Calculations on Pt2CoRu5Al8 (I4/mmm) (biaxial ε_∥ = -1%, (100) plane) with CHGNet 0.3.0 (machine-learned potential) yield a volume of 13.5 Å³/atom.

With GGA-PBEsol, we obtain for KAgCl3 (R-3c) (R3c symmetry prior to optimization) a formation energy of -1.09 eV/atom.

Calculations on MnCo2Pb (Fm-3m) with rSCAN yield a volume of 13.9 Å³/atom.

Calculations on HfFeIr2Co2Ga2 (P-4m2) with PET-OMat-S (machine-learned potential) (remark: doubtful: it relaxed to a cell whose proportions differ from the given one's by over 8%) yield a lowest optical phonon at the zone centre (negative if imaginary) of 92.39 cm⁻¹.

With r²SCAN, we obtain for Hf3InO (Cmcm) (biaxial ε_∥ = -1.5%, (001) plane) a volume of 17.3 Å³/atom.

Calculations on Pd2Pt7AuAg (Cm) (+1% (010) biaxial strain, out-of-plane dimension fixed) with GGA-PBEsol yield a density of states within about 0.4 eV of the Fermi level of 1.322 states/eV per atom, an energy relative to the unstrained cell of 4.659 meV/atom and a mean in-plane stress, positive in tension of 4.686 GPa.

With PBEsol+SOC, we obtain for NpRh2Si2 (I4/mmm) a calculated band gap of 0.00 eV.

With GGA-PBEsol, we obtain for YbLa2O4I (P4/mmm) (+3% (001) biaxial strain, out-of-plane dimension fixed) (remark: 4f levels left out) an energy relative to the unstrained cell of 20.92 meV/atom and a mean in-plane stress, positive in tension of 5.845 GPa.

Calculations on hexagonal U3O8 with r²SCAN yield a volume of 15.1 Å³/atom. As measured, U3O8 (C222) has a volume of 15.08 Å³/atom (diffraction).

With optB88-vdW, we obtain for ZnFe2Se4 (C2/m) a net magnetic moment of 0.27 μB/atom.

With rev-vdW-DF2, we obtain for ZnSe (P63/mmc) a formation energy of -0.41 eV/atom. Experiment gives ZnSe (F-43m) a formation enthalpy of -163 kJ/mol.

With PET-MAD-S 1.6 (machine-learned potential), we obtain for Ag4CaBi2 (C2/m) a volume of 23.4 Å³/atom.